{"formula": "GeSiO4", "sg": "Cmmm", "case": "under +2% of biaxial strain in the (001) plane ({001} on the underlying tetragonal axes)", "xc": "HSE06@PBE", "calculated largest gap near EF [eV]": 4.661, "calculated ε(lowest unoccupied) − ε(highest occupied) [eV]": 4.661}
{"formula": "rhombohedral GaAlZn₃O₆", "sg": "R3m", "case": "V_O[0] (site 6 of 6), 33-atom cell", "xc": "HSE06@PBE", "calculated largest gap near EF [eV]": 2.502, "calculated ε(lowest unoccupied) − ε(highest occupied) [eV]": 2.502}
{"formula": "chalcopyrite copper gallium telluride", "measured": "band gap = 1.24 eV (at about 300 K)", "xc": "r²SCANh", "calculated largest gap near EF [eV]": 1.095, "calculated ε(lowest unoccupied) − ε(highest occupied) [eV]": 1.095}
{"formula": "2H-silicon carbide", "sg": "P6₃mc", "case": "As_C, 1 in 24", "measured": "undoped SiC (2H, P63mc): band gap = 3.2 eV", "xc": "PBE0", "calculated largest gap near EF [eV]": 2.983, "calculated ε(lowest unoccupied) − ε(highest occupied) [eV]": 0.000}
{"formula": "Ge9Si", "sg": "Cm", "xc": "HSE06@PBE", "calculated largest gap near EF [eV]": 0.921, "calculated ε(lowest unoccupied) − ε(highest occupied) [eV]": 0.921}
{"formula": "SnSi5C6", "sg": "P3m1", "xc": "AM05", "calculated largest gap near EF [eV]": 0.700, "calculated ε(lowest unoccupied) − ε(highest occupied) [eV]": 0.700}
{"formula": "rhombohedral AlBi₂ScO₆", "sg": "R3", "case": "Sc_Bi[0] (site 2 of 2), 30-atom cell", "xc": "DFT-PBE", "calculated largest gap near EF [eV]": 3.049, "calculated ε(lowest unoccupied) − ε(highest occupied) [eV]": 3.049}
{"formula": "trigonal ZnCdMgTe₃", "sg": "P3m1", "case": "In_Zn, 1 in 4", "xc": "hybrid DFT (HSE06)", "remark": "doubtful", "calculated largest gap near EF [eV]": 0.997, "cell spin magnetic moment [μ_B]": 0.000, "max. atomic spin moment ms [μ_B]": 0.000}
{"formula": "rhombohedral Nb₂LiNaO₆", "sg": "R3", "case": "Liᵢ[0], 40-atom cell", "xc": "HSE06@PBE", "calculated largest gap near EF [eV]": 4.945, "calculated ε(lowest unoccupied) − ε(highest occupied) [eV]": 0.862, "cell spin magnetic moment [μ_B]": 0.989, "max. atomic spin moment ms [μ_B]": 0.364}
{"formula": "rhombohedral aluminum fluoride", "case": "Fᵢ[0], 32-atom cell", "measured": "undoped AlF3 (R-3c): band gap = 11.0 eV (approximate value)", "xc": "mBJ", "calculated largest gap near EF [eV]": 8.376, "calculated ε(lowest unoccupied) − ε(highest occupied) [eV]": 0.000}
{"formula": "2H-MoSSe", "sg": "P6₃mc", "case": "under +1.5% of biaxial strain in the (0001) plane", "measured": "MoSSe (P3m1): optical gap = 1.68 eV (film, 1 layer, photoluminescence)", "xc": "rev-vdW-DF2", "calculated largest gap near EF [eV]": 0.756, "calculated ε(lowest unoccupied) − ε(highest occupied) [eV]": 0.756}
{"formula": "orthorhombic AlGaN₂", "sg": "Pmc2₁", "case": "Hᵢ[0], 32-atom cell", "xc": "HSE06@PBE", "remark": "doubtful", "calculated largest gap near EF [eV]": 1.958}
{"formula": "Sc4SnO8", "sg": "C2/m", "case": "neutral O vacancy (next to 2 Sc and 1 Sn), 26-atom cell", "xc": "hybrid DFT (HSE06)", "calculated largest gap near EF [eV]": 3.382, "calculated ε(lowest unoccupied) − ε(highest occupied) [eV]": 3.382}
{"formula": "trigonal Mg₂CaAs₂", "sg": "P-3m1", "xc": "DFT-PBE", "calculated largest gap near EF [eV]": 1.215, "calculated ε(lowest unoccupied) − ε(highest occupied) [eV]": 1.215}
{"formula": "orthorhombic SnGe₂SiO₈", "sg": "Cmm2", "case": "Ga_Ge (site 2 of 2), 12.5% Ga", "xc": "PBEsol+D3(BJ)", "calculated largest gap near EF [eV]": 1.625, "calculated ε(lowest unoccupied) − ε(highest occupied) [eV]": 0.000}
{"formula": "trigonal Y₃C₂I", "sg": "P-3m1", "xc": "PBE0", "calculated largest gap near EF [eV]": 1.765, "calculated ε(lowest unoccupied) − ε(highest occupied) [eV]": 1.765}
{"formula": "S", "sg": "P3121", "measured": "S (Fddd): band gap = 2.5 eV", "xc": "HSE06@PBE", "calculated largest gap near EF [eV]": 3.618, "calculated ε(lowest unoccupied) − ε(highest occupied) [eV]": 3.618}
{"formula": "rhombohedral ZnHgSeTe", "sg": "R3m", "case": "Te_Zn[0], 28-atom cell", "xc": "PBE0", "calculated largest gap near EF [eV]": 1.738, "calculated ε(lowest unoccupied) − ε(highest occupied) [eV]": 1.738}
{"formula": "monoclinic SnGe₇Se₈", "sg": "Cm", "case": "Cl_Se (site 6 of 6), 1 in 16", "xc": "optB88-vdW", "calculated largest gap near EF [eV]": 0.823, "calculated ε(lowest unoccupied) − ε(highest occupied) [eV]": 0.000}
{"formula": "monoclinic SnSSe", "sg": "P2₁/m", "case": "under +1.6% of biaxial strain in the (100) plane ({0001} on the underlying hexagonal axes)", "measured": "SnSSe (alloy, P-3m1): band gap = 1.59 eV (nanostructure, diffuse reflectance)", "xc": "HSE06@PBE", "calculated largest gap near EF [eV]": 1.230, "calculated ε(lowest unoccupied) − ε(highest occupied) [eV]": 1.230}
{"formula": "trigonal AlGa₂P₂Sb", "sg": "P3m1", "xc": "hybrid DFT (HSE06)", "calculated largest gap near EF [eV]": 0.562, "calculated ε(lowest unoccupied) − ε(highest occupied) [eV]": 0.562}
{"formula": "monoclinic Na₄KCl₅", "sg": "C2/m", "case": "Cd_Na (site 1 of 2), 1 in 12", "xc": "DFT-PBE", "remark": "doubtful: it relaxed to a cell whose proportions differ from the given one's by over 8%", "calculated largest gap near EF [eV]": 2.978, "calculated ε(lowest unoccupied) − ε(highest occupied) [eV]": 0.161}
{"formula": "trigonal In₆PAs₅", "sg": "P3m1", "case": "V_As[0] (site 4 of 5), 36-atom cell", "xc": "hybrid DFT (HSE06)", "calculated largest gap near EF [eV]": 0.256, "calculated ε(lowest unoccupied) − ε(highest occupied) [eV]": 0.000, "max. atomic spin moment ms [μ_B]": 0.090}
{"formula": "HfO2", "sg": "P42/nmc", "case": "neutral Hf interstitial, 24-atom cell", "measured": "undoped HfO2 (phase not stated): band gap = 5.68 eV", "xc": "HSE06@PBE", "calculated largest gap near EF [eV]": 3.513, "calculated ε(lowest unoccupied) − ε(highest occupied) [eV]": 1.330}
{"formula": "MgCd2ZnO4", "sg": "Pm", "case": "In substituting for Mg, 1 in 4", "xc": "DFT-PBEsol", "calculated largest gap near EF [eV]": 0.227, "calculated ε(lowest unoccupied) − ε(highest occupied) [eV]": 0.000}
{"formula": "trigonal Se", "sg": "P3221", "case": "Sb substituting for Se, 1.85% Sb", "measured": "undoped Se (grey (trigonal), P3121): band gap = 1.8 eV", "xc": "PBE+D3(BJ)", "calculated largest gap near EF [eV]": 0.202, "calculated ε(lowest unoccupied) − ε(highest occupied) [eV]": 0.000}
{"formula": "cubic perovskite strontium metasilicate", "case": "V_O[0], 40-atom cell", "xc": "HSE06@PBE", "remark": "doubtful", "calculated largest gap near EF [eV]": 2.228}
{"formula": "rhombohedral Ti₂NiMgO₆", "sg": "R3", "case": "Ti_Ni[0], 40-atom cell", "xc": "mBJ", "calculated largest gap near EF [eV]": 2.880, "calculated ε(lowest unoccupied) − ε(highest occupied) [eV]": 0.000}
{"formula": "orthorhombic Sn₂PbBaO₆", "sg": "Amm2", "xc": "HSE06@PBE", "calculated largest gap near EF [eV]": 2.236, "calculated ε(lowest unoccupied) − ε(highest occupied) [eV]": 2.236}
{"formula": "monoclinic Ge₄Si", "sg": "C2/m", "case": "As_Si, 25% As", "measured": "undoped Ge0.8Si0.2 (diamond, random alloy, Fd-3m): band gap = 0.85 eV (300 K)", "xc": "MS2", "calculated largest gap near EF [eV]": 0.368, "calculated ε(lowest unoccupied) − ε(highest occupied) [eV]": 0.000}
{"formula": "trigonal Mg₄STe₃", "sg": "P3m1", "case": "As_Te (site 3 of 3), 1 in 12", "xc": "DFT-PBEsol", "remark": "doubtful: the moment doesn't fit the electron count, so bands are partly filled on this k-mesh", "calculated largest gap near EF [eV]": 1.461, "calculated ε(lowest unoccupied) − ε(highest occupied) [eV]": 0.000}
{"formula": "rhombohedral GeSb₂SeTe₃", "sg": "R3m", "xc": "DFT-PBE", "calculated largest gap near EF [eV]": 0.341, "calculated ε(lowest unoccupied) − ε(highest occupied) [eV]": 0.341}